Computed values

| Formula | Space group | Theory | Volume per atom [Å3/atom] | experimental value |
|---|---|---|---|---|
| KNaTe | Pnma | r2SCAN+rVV10 | 33.2 | volume 33.78 Å³/atom (diffraction) |
| ZnMn4O5 | P3m1 | r2SCAN+U | 13.1 | - |
| TiTaTe4 | P6_3/mmc | r2SCAN+rVV10 | 27.2 | - |
| monoclinic strontium aluminate | - | PBE0 | 13.7 | volume 13.71 Å³/atom (diffraction) |
| TiTaO4 | Cmmm | PBE | 11.4 | - |
| Mn6Co11Ga15 | R-3m | r2SCAN | 12.7 | - |
| KNiCoSe2 | C222 | r2SCAN+rVV10 | 20.3 | - |
| Ho(OH)2Cl | P2_1/m | optB86b-vdW | 11.6 | volume 11.86 Å³/atom (140 K, diffraction) |
| Al2O2BrCl | Pm | r2SCAN+rVV10 | 16.6 | - |
| Rb2Mn5Te6 | Cm | PBE | 34.1 | - |
| cesium tetrabromomercurate | P2_1/c | r2SCAN+rVV10 | 39.2 | volume 40.00 Å³/atom (213 K, diffraction) |
| NaAg2AlF6 | Fm-3m | r2SCAN | 12.3 | - |
| Pr2NiGaO6 | P-1 | r2SCAN | 11.4 | - |
| CuPO3 | R3 | PBE | 38.1 | - |
| AlTaP2N6 | C2/c | r2SCAN | 10.5 | - |
| CoMnFeO4 | C2/c | r2SCAN+U | 10.6 | - |
| Cs3LaF6 | P2_1/c | r2SCAN | 25.5 | - |
| Li2Ni3O5 | C2/m | r2SCAN | 8.5 | - |
| high-temperature cubic barium sulfate | - | HSE06 | 16.4 | BaSO4 (Pnma): volume 14.44 Å³/atom (diffraction) |
| Ga2AlS3Cl3 | Pmn21 | PBE | 28.2 | - |
| Sr2FeSiO6 | Fm-3m | r2SCAN+U | 11.0 | - |
| lithium aluminum telluride | P3m1 | r2SCAN | 30.4 | - |
| Na2C2O5 | P2_1 | r2SCAN | 11.5 | - |
| Li4SmMg4Cd | P4/m | r2SCAN | 21.9 | - |
| YCoGa | P-62m | r2SCAN | 17.8 | - |
| triclinic magnesium pyroborate | - | r2SCAN+rVV10 | 9.4 | volume 9.57 Å³/atom (diffraction) |
| NiFeO2F | Pnma | r2SCAN+rVV10 | 10.4 | - |
| SiH3I | P2_1/c | r2SCAN+D4 | 19.6 | volume 19.59 Å³/atom (diffraction) |
| Sc4(SO3)(SO4)5 | P1 | r2SCAN | 14.7 | - |
| Cs2CdTcCl6 | Fm-3m | r2SCAN+rVV10 | 28.6 | - |
| LiTiSi2O6 clinopyroxene | C2/c | r2SCAN | 10.6 | - |
| La3CoO6 | Cmc21 | r2SCAN+U | 15.8 | - |